Calculated properties

Within r2SCAN, SrAg2GeS4 in I222, No. 23 is found to have a volumetric mass density of 4.627 g/cm^3, an avg. NN distance rNN of 2.407 Å, a lattice parameter a of 6.801 Å, a unit-cell edge length b of 6.929 Å, a unit-cell edge length c of 7.681 Å and a mean distance d_avg of the 8 nearest atoms from the Sr site of 3.220 Å. Experimentally, SrAg2GeS4 (tetragonal, I-42m) has a density of 4.688 g/cm³ (calculated from X-ray cell).
Within r2SCAN, Pd8Ag in I4/mmm, No. 139 is found to have a volumetric mass density of 11.68 g/cm^3, an avg. NN distance rNN of 2.767 Å, a lattice parameter a of 8.327 Å, a unit-cell edge length c of 3.935 Å and an average distance from Pd to its 12 nearest neighbors of 2.777 Å.
Sc6Se5S in P-62m, No. 189 was studied in r2SCAN, where its volumetric mass density equals 4.772 g/cm^3, its avg. NN distance rNN equals 2.678 Å, its lattice parameter a equals 6.536 Å, its unit-cell edge length c equals 6.552 Å, its average distance from S to its 6 nearest neighbors equals 2.639 Å and its average distance from Se to its 6 nearest neighbors equals 2.745 Å.
Within r2SCAN, zinc-blende indium bismuthide is found to have a volumetric mass density of 6.968 g/cm^3, an avg. NN distance rNN of 2.926 Å, a lattice parameter a of 6.758 Å and a shortest Bi nearest-neighbor distance of 2.926 Å.
Y2Sc2GaN5 in Immm was studied in HSE06, where its volumetric mass density equals 5.463 g/cm^3, its avg. NN distance rNN equals 2.256 Å, its lattice parameter a equals 3.263 Å, its unit-cell edge length b equals 4.663 Å, its unit-cell edge length c equals 16.28 Å and its mean distance d_avg of the 6 nearest atoms from the Ga site equals 2.288 Å.
SrCaAgAs in F-43m was studied in HSE06, where its volumetric mass density equals 4.873 g/cm^3, its avg. NN distance rNN equals 3.251 Å, its lattice parameter a equals 7.508 Å and its mean distance d_avg of the 8 nearest atoms from the As site equals 3.251 Å.
InGa2AlP4 in P3m1, No. 156 was studied in r2SCAN, where its volumetric mass density equals 3.885 g/cm^3, its avg. NN distance rNN equals 2.387 Å, its lattice parameter a equals 3.925 Å, its unit-cell edge length c equals 12.98 Å and its mean distance d_avg of the 4 nearest atoms from the P site equals 2.415 Å.
LaBiGa2O6 in Imm2, No. 44 was studied in r2SCAN, where its volumetric mass density equals 8.231 g/cm^3, its avg. NN distance rNN equals 2.041 Å, its lattice parameter a equals 5.484 Å, its unit-cell edge length b equals 7.695 Å, its unit-cell edge length c equals 5.577 Å and its mean distance d_avg of the 6 nearest atoms from the Ga site equals 1.983 Å.
W2Nb2GeSi7 in P4mm, No. 99 was studied in r2SCAN, where its volumetric mass density equals 8.019 g/cm^3, its avg. NN distance rNN equals 2.635 Å, its lattice parameter a equals 3.254 Å, its unit-cell edge length c equals 16.09 Å and its mean distance d_avg of the 10 nearest atoms from the Nb site equals 2.679 Å.
RbSrTlCl6 in P312, No. 149 was studied in r2SCAN, where its volumetric mass density equals 3.096 g/cm^3, its avg. NN distance rNN equals 2.726 Å, its lattice parameter a equals 7.221 Å, its unit-cell edge length c equals 7.010 Å and its mean distance d_avg of the 6 nearest atoms from the Rb site equals 3.315 Å.
Nb2Zn in I4/mmm was studied in r2SCAN, where its volumetric mass density equals 8.319 g/cm^3, its avg. NN distance rNN equals 2.754 Å, its lattice parameter a equals 3.431 Å, its unit-cell edge length c equals 8.520 Å and its mean distance d_avg of the 10 nearest atoms from the Zn site equals 2.807 Å.
CrMoIr8 in P4/m, No. 83 was studied in r2SCAN, where its volumetric mass density equals 19.74 g/cm^3, its avg. NN distance rNN equals 2.699 Å, its lattice parameter a equals 6.064 Å, its unit-cell edge length c equals 3.856 Å and its mean distance d_avg of the 12 nearest atoms from the Ir site equals 2.718 Å.
SrLaFe in Cmcm, No. 63 was studied in PBEsol, where its volumetric mass density equals 4.970 g/cm^3, its avg. NN distance rNN equals 3.011 Å, its lattice parameter a equals 4.033 Å, its unit-cell edge length b equals 24.09 Å, its unit-cell edge length c equals 3.885 Å and its mean distance d_avg of the 2 nearest atoms from the Fe site equals 2.221 Å.
Within r2SCAN, Be5Cu in F-43m, No. 216 is found to have a volumetric mass density of 3.549 g/cm^3, an avg. NN distance rNN of 2.198 Å, a lattice parameter a of 5.880 Å and a mean distance d_avg of the 16 nearest atoms from the Cu site of 2.465 Å.
CsKZnSiTe4 in I222, No. 23 was studied in HSE06, where its volumetric mass density equals 4.542 g/cm^3, its avg. NN distance rNN equals 2.805 Å, its lattice parameter a equals 7.065 Å, its unit-cell edge length b equals 8.871 Å, its unit-cell edge length c equals 9.052 Å and its average distance from Cs to its 10 nearest neighbors equals 3.773 Å.
Fr2MoAgI6 in Fm-3m, No. 225 was studied in HSE06, where its volumetric mass density equals 5.704 g/cm^3, its avg. NN distance rNN equals 3.120 Å, its lattice parameter a equals 11.80 Å and its mean distance d_avg of the 2 nearest atoms from the I site equals 2.950 Å.
Within r2SCAN, Mg2HgO3 in P4_2/mmc, No. 131 is found to have a volumetric mass density of 4.863 g/cm^3, an avg. NN distance rNN of 2.025 Å, a lattice parameter a of 5.798 Å, a unit-cell edge length c of 6.038 Å and a mean distance d_avg of the 4 nearest atoms from the Hg site of 2.223 Å.
SnMoGe2 in Pmc21 was studied in r2SCAN, where its volumetric mass density equals 7.283 g/cm^3, its avg. NN distance rNN equals 2.560 Å, its lattice parameter a equals 3.607 Å, its unit-cell edge length b equals 8.326 Å, its unit-cell edge length c equals 5.465 Å and its mean distance d_avg of the 4 nearest atoms from the Mo site equals 2.598 Å.
CaAgI2Br in C2, No. 5 was studied in r2SCAN, where its volumetric mass density equals 4.700 g/cm^3, its avg. NN distance rNN equals 2.821 Å, its lattice parameter a equals 14.54 Å, its unit-cell edge length b equals 11.11 Å, its unit-cell edge length c equals 4.214 Å and its conventional unit cell angle β equals 90.71 degrees.
Within r2SCAN, WCdAl2 in I4/mmm is found to have a volumetric mass density of 8.955 g/cm^3, an avg. NN distance rNN of 2.788 Å and an average distance from Cd to its 12 nearest neighbors of 2.844 Å.
Within r2SCAN, NaSr2RbCl6 in R3, No. 146 is found to have a volumetric mass density of 2.563 g/cm^3, an avg. NN distance rNN of 2.907 Å, a lattice parameter a of 7.523 Å, a unit-cell edge length c of 19.69 Å and a mean distance d_avg of the 6 nearest atoms from the Rb site of 3.302 Å.
Sc6TaNbO2 in Fm-3m, No. 225 was studied in r2SCAN, where its volumetric mass density equals 5.524 g/cm^3, its avg. NN distance rNN equals 2.395 Å, its lattice parameter a equals 8.846 Å, its average distance from Nb to its 12 nearest neighbors equals 3.127 Å and its average distance from Ta to its 12 nearest neighbors equals 3.127 Å.
Within r2SCAN, CdPtH6 in R-3, No. 148 is found to have a volumetric mass density of 6.933 g/cm^3, an avg. NN distance rNN of 1.685 Å, a lattice parameter a of 4.628 Å, a unit-cell edge length c of 12.15 Å and a mean distance d_avg of the 6 nearest atoms from the Cd site of 2.040 Å.
HfMo2Se5Te in Cm was studied in r2SCAN+rVV10, where its volumetric mass density equals 7.061 g/cm^3, its avg. NN distance rNN equals 2.579 Å, its lattice parameter a equals 14.76 Å, its unit-cell edge length b equals 3.455 Å, its unit-cell edge length c equals 8.787 Å and its conventional unit cell angle β equals 110.4 degrees.
NaTe in C2/m, No. 12 was studied in HSE06, where its volumetric mass density equals 4.067 g/cm^3, its avg. NN distance rNN equals 2.991 Å, its lattice parameter a equals 6.619 Å, its unit-cell edge length b equals 6.379 Å, its unit-cell edge length c equals 6.502 Å and its conventional unit cell angle β equals 116.4 degrees.
InBAl6N8 in P3m1 was studied in r2SCAN, where its volumetric mass density equals 3.960 g/cm^3, its avg. NN distance rNN equals 1.840 Å, its lattice parameter a equals 3.101 Å, its unit-cell edge length c equals 20.12 Å and its mean distance d_avg of the 4 nearest atoms from the B site equals 1.769 Å.
Within r2SCAN, Sc2Ni2Sn in Immm is found to have a volumetric mass density of 6.328 g/cm^3, an avg. NN distance rNN of 2.531 Å, a lattice parameter a of 4.230 Å, a unit-cell edge length b of 5.335 Å, a unit-cell edge length c of 7.583 Å and a mean distance d_avg of the 4 nearest atoms from the Sn site of 2.595 Å.
Within PBEsol, ScSbSe in I4/mmm, No. 139 is found to have a volumetric mass density of 6.074 g/cm^3, an avg. NN distance rNN of 2.746 Å, a lattice parameter a of 3.996 Å, a unit-cell edge length c of 16.82 Å and a mean distance d_avg of the 4 nearest atoms from the Sb site of 2.826 Å.
MgCu2Zn in Fm-3m was studied in PBEsol, where its volumetric mass density equals 6.693 g/cm^3, its avg. NN distance rNN equals 2.595 Å, its lattice parameter a equals 5.992 Å and its mean distance d_avg of the 8 nearest atoms from the Cu site equals 2.595 Å.
Within r2SCAN, BaNiAs in P-6m2, No. 187 is found to have a volumetric mass density of 6.271 g/cm^3, an avg. NN distance rNN of 2.724 Å, a lattice parameter a of 4.131 Å, a unit-cell edge length c of 4.854 Å and a mean distance d_avg of the 3 nearest atoms from the Ni site of 2.385 Å.
Within r2SCAN, BeCd3Se4 in P-43m, No. 215 is found to have a volumetric mass density of 5.401 g/cm^3, an avg. NN distance rNN of 2.418 Å, a lattice parameter a of 5.883 Å and an average distance from Cd to its 4 nearest neighbors of 2.648 Å.
Within r2SCAN, B2 YIn is found to have a volumetric mass density of 6.384 g/cm^3, an avg. NN distance rNN of 3.253 Å, a lattice parameter a of 3.756 Å and a mean distance d_avg of the 8 nearest atoms from the In site of 3.253 Å. As measured, YIn (Pm-3m) has a = 3.81 Å (diffraction).